First-principles data

PBEsol run on chalcostibite copper antimony disulphide, external pressure of 8 GPa finished: lowest zone-centre optic mode frequency (negative when imaginary) = 21.19 cm⁻¹, average κ_L at room temperature = 4.058 W/(m K), isotopically pure lattice thermal conductivity κ_pure at room temperature, averaged over x, y and z = 4.077 W/(m K) [expt.: CuSbS2 (Pnma) at ambient pressure: thermal conductivity = 1.5 W/(m K) (300 K)]
HISS run on TaPt in No. 123 finished: lowest zone-centre optic mode frequency (negative when imaginary) = 121.7 cm⁻¹